[DFT (PBEsol)] villiaumite (NaF), under an applied pressure of 3 GPa: Voigt–Reuss–Hill shear modulus = 36.24 GPa, Young's modulus E in the Hill approximation = 91.32 GPa, single-crystal elastic constant C11 = 137.4 GPa, single-crystal elastic constant C12 = 26.44 GPa, single-crystal elastic constant C44 = 27.07 GPa; vs experiment: NaF (Fm-3m) at ambient pressure: shear modulus 30.7 GPa, Young's modulus 79.01 GPa (single crystal), C11 97 GPa, C12 22.9 GPa (4.2 K); NaF (cubic, Fm-3m) at ambient pressure: C44 28.1 GPa (single crystal, 298 K)
[DFT (PBEsol)] rocksalt SrTe: Voigt–Reuss–Hill shear modulus = 21.80 GPa, Young's modulus E in the Hill approximation = 54.34 GPa, single-crystal elastic constant C11 = 86.43 GPa, single-crystal elastic constant C12 = 10.37 GPa, single-crystal elastic constant C44 = 14.75 GPa, isotropic Poisson ratio (VRH) = 0.246
[DFT (PBEsol)] cubic Mg₂Si: Voigt–Reuss–Hill shear modulus = 46.90 GPa, Young's modulus E in the Hill approximation = 110.1 GPa, single-crystal elastic constant C11 = 119.5 GPa, single-crystal elastic constant C12 = 24.75 GPa, single-crystal elastic constant C44 = 46.56 GPa, isotropic Poisson ratio (VRH) = 0.174; vs experiment: shear modulus 47.6 GPa (Voigt average from measured stiffnesses), Young's modulus 117 GPa, C11 121 GPa, C12 22 GPa (single crystal, 298 K, adiabatic), C44 46.4 GPa, Poisson's ratio 0.18
[PET-OMAD-S (machine-learned potential)] pyrite-type PtBi₂: Voigt–Reuss–Hill shear modulus = 27.43 GPa, Young's modulus E in the Hill approximation = 74.54 GPa, single-crystal elastic constant C11 = 125.6 GPa, single-crystal elastic constant C12 = 68.99 GPa, single-crystal elastic constant C44 = 26.85 GPa, isotropic Poisson ratio (VRH) = 0.359
[DFT (PBEsol)] Zn₂SSe (P3m1), (0001) plane strained biaxially by -0.5%: Voigt–Reuss–Hill shear modulus = 30.68 GPa, Young's modulus E in the Hill approximation = 80.83 GPa, single-crystal elastic constant C11 = 117.2 GPa, single-crystal elastic constant C12 = 56.83 GPa, single-crystal elastic constant C13 = 43.99 GPa
[GFN1-xTB (tight binding)] Ir: Voigt–Reuss–Hill shear modulus = 109.2 GPa, Young's modulus E in the Hill approximation = 279.4 GPa, single-crystal elastic constant C11 = 349.9 GPa, single-crystal elastic constant C12 = 141.9 GPa, single-crystal elastic constant C44 = 112.7 GPa, isotropic Poisson ratio (VRH) = 0.280; vs experiment: shear modulus 209 GPa (fcc), Young's modulus 520 GPa (polycrystal, annealed), C11 580 GPa (single crystal, 300 K), C12 242 GPa (single crystal, 300 K), C44 270 GPa (0 K), Poisson's ratio 0.26 (fcc, 293 K)
[GFN1-xTB (tight binding)] In₂AlP₂As (P3m1): Voigt–Reuss–Hill shear modulus = 21.53 GPa, Young's modulus E in the Hill approximation = 58.12 GPa, single-crystal elastic constant C11 = 100.7 GPa, single-crystal elastic constant C12 = 54.22 GPa, single-crystal elastic constant C13 = 43.54 GPa, single-crystal elastic constant C33 = 97.16 GPa
[DFT-LDA] ScYAlN3 (P3m1): Voigt–Reuss–Hill shear modulus = 132.5 GPa, Young's modulus E in the Hill approximation = 330.3 GPa, single-crystal elastic constant C11 = 395.8 GPa, single-crystal elastic constant C12 = 139.2 GPa, single-crystal elastic constant C13 = 107.8 GPa